Computed values

Q: What does r2SCAN+rVV10 give for HgCd2In2Br6 (P2/m, no. 10)?
A: The average volume per atom is 29.0 Å³/atom.

Task: estimate the r2SCAN meta-GGA result for LaMg2Ni (Cmcm, no. 63).
Answer: average volume per atom 22.3 Å³/atom
As measured, it has a volume of 22.75 Å³/atom (diffraction).